DFT results

Crystal & Symmetry & Case & Method & Remark & Result & experiment \\
\hline
C32H22Br2O2 & No. 2 & at a pressure of 2 GPa & TASK & doubtful & hole mass (harmonic mean over directions) 1.145 m_e & - \\
La4S2SbSi & No. 74 & - & r2SCAN & - & energy of formation -1.79 eV per atom & - \\
Ag2CdSiTe4 & No. 121 & - & PBEsol & doubtful: it relaxed to a cell whose proportions differ from the given one's by over 8% & volume 30.6 Å³ per atom & - \\
AlCo3Mo2 & No. 123 & using the Ti3Mo2Al cell parameters & LDA & - & net moment 0.74 μB per atom & - \\
TiRu2Ni & P4/mmm & - & r2SCAN & - & volume 13.2 Å³ per atom & - \\
Si & Ia-3 & +1.2% uniaxial strain along [001] & PBEsol & - & energy relative to the unstrained cell 1.331 meV/atom; uniaxial stress, positive in tension 1.967 GPa & - \\
Fe3Ir & P4/mmm & - & r2SCAN & - & longitudinal speed of sound in a polycrystal 5.514 km/s; transverse speed of sound in a polycrystal 2.976 km/s; elastic Debye temperature 423.4 K & - \\
AsAuSb & No. 198 & at a pressure of 2 GPa & r2SCAN & - & volume 22.3 Å³ per atom & - \\
CsSbSn & No. 186 & - & PBEsol & - & lowest optical phonon at the zone centre (negative if imaginary) 32.26 cm⁻¹ & - \\
Ge2Y & No. 191 & using the YSi2 cell parameters & BLYP & - & density of states within about 0.2 eV of the Fermi level 0.553 states/eV per atom; mean Fermi velocity 6.696 10⁵ m/s & - \\
C9H5N & P-1 & at 2 GPa & HSE06+D3(BJ) & doubtful & hole mass (harmonic mean over directions) 2.675 m_e & - \\
ordered CdS0.8Se0.2 & No. 87 & uniaxial strain ε = -1% along [001] & MACE-MPA-0 (machine-learned potential) & - & volume 21.3 Å³ per atom & - \\
NiPdPtSi3Zr3 & No. 189 & - & MACE-MPA-0 (machine-learned potential) & - & volume 16.3 Å³ per atom & - \\
AlCu2Rh & No. 25 & - & PBEsol & - & bulk modulus 174 GPa & - \\
CrFePt6 & No. 123 & - & LDA & - & density of states within about 0.2 eV of the Fermi level 1.389 states/eV per atom; spin polarisation near the Fermi level 15.00 %; largest spin moment on one atom 3.045 μB & - \\
CaGeTe2 & No. 74 & - & PBEsol & - & computed band gap 0.76 eV & - \\
Al5FeV2 & No. 65 & at a pressure of 5 GPa & r2SCAN & - & net moment 0.63 μB per atom & - \\
BaGa2Zn & No. 63 & - & PBEsol & - & lowest optical phonon at the zone centre (negative if imaginary) 58.82 cm⁻¹ & - \\
Mg2LaNi & Cmcm & - & PBEsol & - & density of states within about 0.2 eV of the Fermi level 0.609 states/eV per atom & - \\
HSbTe2 & No. 12 & - & r2SCAN+D3(BJ) & - & computed smallest direct gap 0.650 eV & - \\
Ge3Sc5 & No. 193 & uniaxial strain ε = +0.8% along [1-100] & PET-OMAD-S (machine-learned potential) & - & energy relative to the unstrained cell 0.650 meV/atom; uniaxial stress, positive in tension 1.341 GPa & - \\
C7H7BrN2S & P-1 & at 2 GPa & r2SCAN+D3(BJ) & doubtful: the cell isn't fully relaxed & volume 10.3 Å³ per atom & C7H7BrN2S (P-1) at ambient pressure: volume = 11.90 Å³/atom (100 K, diffraction) \\
N2TaW & No. 187 & (0001) in-plane biaxial strain of -3.6%, no out-of-plane cell relaxation & PET-OMat-S (machine-learned potential) & - & energy relative to the unstrained cell 72.27 meV/atom; mean in-plane stress, positive in tension -32.61 GPa & - \\
Ag2AuRbSe2 & No. 12 & - & HSE06 & - & lattice constant a 10.53 Å; lattice constant b 5.951 Å; lattice constant c 6.325 Å; density 5.500 g/cm³; mean distance to the nearest neighbour 2.683 Å; β of the conventional cell 91.39 ° & - \\
NaOTl & No. 59 & - & PBEsol & - & transverse speed of sound in a polycrystal 1.381 km/s; elastic Debye temperature 170.5 K & - \\
C2H6Zn & No. 14 & at a pressure of 3 GPa & PBEsol+D3(BJ) & - & volume 7.4 Å³ per atom & - \\
BaIrLa2 & No. 166 & biaxially strained by -0.5% in the (0001) plane & PET-OMat-S (machine-learned potential) & - & energy relative to the unstrained cell 0.359 meV/atom; mean in-plane stress, positive in tension -0.283 GPa & - \\
MnTe & P63/mmc & +2% biaxial strain in the (0001) plane & PBEsol & - & lattice constant a 4.069 Å; lattice constant c 6.132 Å; density 6.894 g/cm³; mean distance to the nearest neighbour 2.805 Å; shortest distance from Te to its first shell of neighbours 2.805 Å; longest distance from Te to its first shell of neighbours 2.805 Å & unstrained MnTe (P63/mmc): a = 4.15, c = 6.76 Å (diffraction); unstrained MnTe (hexagonal, P63/mmc): density = 6.2 g/cm³ \\
Ag3Pd2Rh & No. 123 & - & TPSS & - & computed band gap 0.00 eV & - \\
SiGe4 & R-3m & at 3 GPa & GW (G₀W₀@HSE06) & - & computed band gap 0.95 eV & Ge0.8Si0.2 (diamond, random alloy, Fd-3m) at ambient pressure: band gap = 0.85 eV (300 K) \\
BeMnSe2 & No. 122 & - & HSE06 & not the ground state & net moment 1.25 μB per atom & - \\
Co7Ni5 & No. 25 & - & EAM (force field) & - & shear modulus (Hill average) 71.00 GPa; Young's modulus (Hill average) 188.1 GPa; Poisson's ratio (Hill average) 0.324; longitudinal speed of sound in a polycrystal 5.557 km/s; transverse speed of sound in a polycrystal 2.834 km/s; elastic Debye temperature 424.4 K & - \\